First-principles data

Calculations on ordered Sc0.8Al0.2N (No. 71) with SevenNet-0 (machine-learned potential) yield a formation energy from the elements of -1.77 eV atom⁻¹.
In experiments on CSi (3C, F-43m), the formation enthalpy is -62.7 kJ/mol (298 K). Calculations on CSi (No. 44) with rev-vdW-DF2 yield a formation energy from the elements of 0.46 eV atom⁻¹.
Calculations on K5NaSe3 (No. 189) with PET-MAD-S 1.6+D3(BJ) (machine-learned potential) yield a formation energy from the elements of -1.16 eV atom⁻¹.
With DFT (PBE), we obtain for BiMn5Pr12 (No. 71) a formation energy from the elements of 0.06 eV atom⁻¹.
Calculations on NbO4Ru (No. 65) with DFT (PBEsol) (remark: doubtful: it includes the strain energy of another functional's geometry) yield a formation energy from the elements of -1.88 eV atom⁻¹.
Experiment gives Cl4Zr (P2/c) a formation enthalpy of -982 kJ/mol (298 K). Calculations on Cl4Zr (No. 15) with PET-OMat-S+D3(BJ) (machine-learned potential) yield a formation energy from the elements of -2.11 eV atom⁻¹.
With DFT (PBEsol), we obtain for ordered InP0.5Sb0.5 (No. 160) a formation energy from the elements of -0.08 eV atom⁻¹.
When Ca2Si (Pnma) is measured, the formation enthalpy is -168 kJ/mol (powder, 298 K, Knudsen effusion mass spectrometry and microbalance). With BLYP+D3(BJ), we obtain for Ca2Si (Fm-3m) a formation energy from the elements of -0.62 eV atom⁻¹.
Calculations on AlB3P4 (No. 187) with PET-OMat-S (machine-learned potential) (remark: doubtful: it includes the strain energy of another functional's geometry) yield a formation energy from the elements of 0.41 eV atom⁻¹.
As measured, LuPO4 (I41/amd) has a formation enthalpy of -1956 kJ/mol (powder, 298.15 K, oxide-melt solution calorimetry). Calculations on LuPO4 (P6222) with PBE+D3(BJ) (remark: doubtful: it includes the strain energy of another functional's geometry) yield a formation energy from the elements of -2.92 eV atom⁻¹.
With PET-OMat-S (machine-learned potential), we obtain for CuIn2Ni (No. 12) a formation energy from the elements of -0.10 eV atom⁻¹.
With MACE-MPA-0+D3(BJ) (machine-learned potential), we obtain for LaScTa2O8 (C2) a formation energy from the elements of -3.37 eV atom⁻¹.